Computed values

DFT-PBEsol gives ILiO4 in I4_1/a a one-third of the trace of the high-frequency dielectric tensor of 4.134 and a direction-averaged n(0) of 2.033.
BLYP predicts that beta-N4Si3 in P6_3/m has a one-third of the trace of the high-frequency dielectric tensor of 4.140. In experiments on it, the electronic permittivity is 4.